First-principles data

When Ba2MgB6O12 (No. 148) (under an applied pressure of 3 GPa) is calculated with MACE-MPA-0 (machine-learned potential), the volume per atom is 11.5 Å^3/atom. Measurements on Ba2MgB6O12 (R-3) at ambient pressure find a volume of 11.57 Å³/atom (293 K, diffraction). We ran DFT (PBE) on TiTaGe2Si2 (No. 22) (sheared by +4.5% between the [010] and [001] axes) and found that its near-Fermi-level density of states (DOS, window half-width ≈ 0.2 eV) is 0.292 states/eV per atom, its E_strain is 7.948 meV/atom and its shear stress is 3.639 GPa. When NaOH (No. 57) (+1.5% biaxial (010) strain at constant perpendicular cell length) is calculated with HSE06@PBE, the calculated VBM–CBM gap is 5.07 eV. When InGa4YN6 (No. 8) is calculated with PET-OMAD-S (machine-learned potential), the formation energy is -0.60 eV atom⁻¹. When a sheet of Mo2S3Se (-0.5% biaxial strain in its plane) is calculated with DFT (PBEsol) (remark: doubtful), the CBM depth below vacuum is 3.79 eV. We ran DFT-LDA on an isolated sheet of ordered Ge0.5Sn0.5Se2 and found that its mean nearest-neighbour (NN) spacing is 2.576 Å, its distance between the outermost atomic planes is 3.114 Å, its a-axis length is 3.662 Å, its lattice parameter b is 6.355 Å and its average Ge-site bond length (6 nearest neighbors) is 2.564 Å. We ran PBE+D3 on GaInAl2N4 (P4/mmm) (remark: doubtful) and found that its hole effective mass mh* harmonically averaged over directions is 0.450 m₀. We ran SevenNet-0 (machine-learned potential) on Fe13Sn3 (Pm-3m) and found that its volume per atom is 13.3 Å^3/atom. When ZrRuC (P-62m) (-2.4% biaxial strain in the (11-20) plane) is calculated with PET-OMat-S (machine-learned potential), the volume per atom is 12.4 Å^3/atom. When LiBiSeTe (No. 31) (+2% [001] uniaxial strain) is calculated with DFT (PBEsol), the volume per atom is 27.1 Å^3/atom. We ran r2SCAN meta-GGA on an isolated sheet of MoTe2 (uniaxial strain of +6% parallel to the shortest primitive vector) (remark: doubtful) and found that its near-Fermi-level density of states (DOS, window half-width ≈ 0.2 eV) is 0.113 states/eV per atom. When ordered In0.5Ga0.5As (No. 156) (+0.8% isotropic strain within the (0001) plane) is calculated with MACE-MPA-0 (machine-learned potential) (remark: without LO-TO splitting), the top zone-centre optical mode is 234 cm^-1. We ran MACE-MPA-0 (machine-learned potential) on SnGe2O6 (No. 5) and found that its G_Hill is 16.75 GPa, its E_VRH is 41.41 GPa, its VRH Poisson's ratio is 0.236, its polycrystalline longitudinal sound velocity is 3.385 km s⁻¹, its transverse elastic wave velocity in the polycrystal is 1.990 km s⁻¹ and its Debye temperature from elastic constants is 262.3 K. When AuAlI4 (R-3m) is calculated with DFT-LDA, the volume per atom is 30.1 Å^3/atom. We ran DFT (PBEsol) on a sheet of GeS (+2.4% uniaxial strain in its plane, at right angles to a shortest lattice vector, other dimensions held) and found that its CBM depth below vacuum is 3.40 eV. When SrMgSe2 (No. 166) (-0.75% isotropic strain within the (0001) plane) is calculated with DFT (PBEsol), the E_strain is 0.918 meV/atom and the half-trace of the in-plane stress tensor (compression negative) is -0.759 GPa.